First-principles data

At the SevenNet-0 (machine-learned potential) level, intermetallic CuIr7 (space group #225) shows a bulk elastic modulus of 297 GPa.
At the RPA@PBEsol level, intermetallic FeCoIn (space group #107) (remark: doubtful: it includes the strain energy of another functional's geometry) shows a ΔEf of 0.1 eV atom⁻¹.
At the PET-OMAD-S (machine-learned potential) level, intermetallic ZrCuAl (space group #74) (uniaxial [010] strain of +3%, laterally clamped) shows a strain-induced change in total energy of 8.540 meV per atom and a uniaxial stress (tension positive) of 5.583 GPa.
When In0.2Ga0.8N (alloy, P63mc) is measured, the band gap is 2.58 eV (film, 51 nm, band-edge photoluminescence peak). According to PBEsol, ordered In0.2Ga0.8N (space group #8) has a computed direct gap Eg,dir of 1.016 eV.
At the PBEsol level, intermetallic ScPd6Bi (space group #123) shows an average volume per atom of 16 Å³/atom.
At the r2SCAN level, intermetallic Ag7Pb3 (space group #12) shows a crystallographic density Dx of 10.99 g cm⁻³, a mean nearest-neighbor separation of 2.984 Å, a length of lattice vector a of 15.85 Å, a length of lattice vector b of 4.378 Å, a lattice parameter c of 6.143 Å and a β (conventional cell) of 102.6 degrees.
According to rVV10, C6H5N3OS (space group #4) (at 6 GPa) (remark: doubtful) has a hole eff. mass (directional harmonic avg.) of 3.971 m_e.
At the r2SCAN level, NaO2I (space group #15) shows a me* of 0.55 m_e.
According to WC, Cd4HgS4Te (space group #44) has a me* of 0.06 m_e.
According to LDA, GePb5C5Sn (space group #25) (remark: doubtful: it includes the strain energy of another functional's geometry) has a ΔEf of 1.2 eV atom⁻¹.
At the BEEF-vdW level, the lead zirconium nitride PbZrN2 (space group #166) (remark: without LO-TO splitting) shows a highest Γ-point phonon frequency of 528 cm⁻¹.
According to r2SCAN, ordered Sc0.6Ga0.4N (space group #119) (lattice parameters set to In3Ga2N5 values) has a G_VRH of 59.75 GPa, a Hill Young's modulus EH of 156.2 GPa, an elastic constant C11 of 250.2 GPa, an elastic constant C12 of 46.47 GPa and an elastic constant C13 of 106.1 GPa.
According to r2SCAN, Pb2LiCuS2F2 (space group #115) ((001) biaxial strain, ε = -1.2%) has an average volume per atom of 17 Å³/atom.
At the PBEsol+DMFT level, the lanthanum copper oxide La2CuO4 (space group #64) (-1.5% uniaxial deformation along [010]) shows a highest long-lived on-site d-electron moment in the paramagnetic (PM) phase of 0.806 μ_B and a largest instantaneous d-shell magnetic moment of 0.923 μ_B.
At the SG4 level, ordered Zr0.25Ti0.75O2 (space group #6) (-2.4% uniaxial deformation along [010]) shows a computed direct gap Eg,dir of 2.791 eV.
According to r2SCAN, intermetallic Fe4CoBi4 (space group #87) (lattice parameters set to Fe4CoSb4 values) has a mean nearest-neighbor separation of 2.548 Å and a mean distance d_avg of the 6 nearest atoms from the Bi site of 2.783 Å.